First-principles data

## ordered Mo$_{0.5}$W$_{0.5}$B$_{2}$ [R$\bar{3}$m, no. 166], R$\bar{3}$m atomic arrangement with 14% mixed pairs
PET-OMat-S (machine-learned potential) results
formation energy: -0.39 eV atom⁻¹

## FeMnNi$_{5}$Pt [P4/mmm, no. 123]
GGA-PBEsol results
crystal density: 10.89 g/cm^3
nearest-neighbor distance averaged over all atoms: 2.503 Å
cell parameter a: 3.587 Å
lattice parameter c: 7.103 Å
average nearest-neighbor distance at the 12-coordinate Pt site: 2.550 Å

## Cs$_{2}$I$_{6}$U [P$\bar{3}$m1, no. 164]
r²SCAN results
formation energy: -1.64 eV atom⁻¹

## MgAl2GeO6 [P-3m1], -0.8% biaxial strain in the (0001) plane
r2SCAN+D3(BJ) results
computed VBM–CBM gap: 0.62 eV

## Co$_{2}$FeGa [Fm$\bar{3}$m, no. 225], ε$_{biax}$ = +0.8% in the (001) plane
r²SCAN results
computed VBM–CBM gap: 0.00 eV
experiment: unstrained Co2FeGa (Fm-3m): band gap = 0 eV (metallic, no gap)

## In$_{5}$LaY$_{4}$ [P4/mmm, no. 123]
HSE06 results
electronic DOS in a window of about ±0.2 eV centered on the Fermi energy: 0.366 states/eV per atom

## As$_{3}$LiO$_{8}$ [C2/m, no. 12]
GGA-PBEsol results
V/N: 12.0 Å³ per atom

## Al$_{7}$Nb$_{2}$Ni$_{2}$Ta [Cm, no. 8], ε$_{biax}$ = +1% in the (100) plane
GGA-PBEsol results
electronic DOS in a window of about ±0.4 eV centered on the Fermi energy: 0.626 states/eV per atom
total energy per atom referenced to zero strain: 2.664 meV/atom
mean in-plane stress σ$_{∥}$ (positive = tensile): 2.880 GPa

## HgAlN3O6 [R3]
SG4 results
hole effective mass m$_{h}$* harmonically averaged over directions: 3.895 mₑ

## BrCl$_{2}$K$_{3}$ [P$\bar{3}$m1, no. 164]
PBEsol+D3 results
remark: doubtful
hole effective mass m$_{h}$* harmonically averaged over directions: 1.941 mₑ

## Fe6Si [R-3m], no spin
optPBE-vdW results
V/N: 10.7 Å³ per atom

## CuSn$_{2}$V [P4/mmm, no. 123]
HSE06 results
remark: not the ground state; doubtful: it includes the strain energy of another functional's geometry
formation energy: 0.24 eV atom⁻¹

## AsCaIZn [R$\bar{3}$m, no. 166], shear strain of +5.4% between the [1$\bar{1}$00] and [0001] directions
rev-vdW-DF2 results
hole effective mass m$_{h}$* harmonically averaged over directions: 0.284 mₑ
total energy per atom referenced to zero strain: 1.354 meV/atom
shear component of the stress tensor: 0.184 GPa

## I$_{4}$NbZn [C2/m, no. 12], lattice fixed to that of NbCdI$_{4}$
r2SCAN+D3(BJ) results
electronic DOS in a window of about ±0.2 eV centered on the Fermi energy: 0.768 states/eV per atom

## O$_{6}$Pt$_{3}$Tc [Cmmm, no. 65]
r2SCAN+rVV10 results
electronic DOS in a window of about ±0.2 eV centered on the Fermi energy: 0.321 states/eV per atom

## Mg$_{3}$Se$_{5}$TeZn$_{3}$ [P3m1, no. 156]
GGA-PBEsol results
hole effective mass m$_{h}$* harmonically averaged over directions: 0.312 mₑ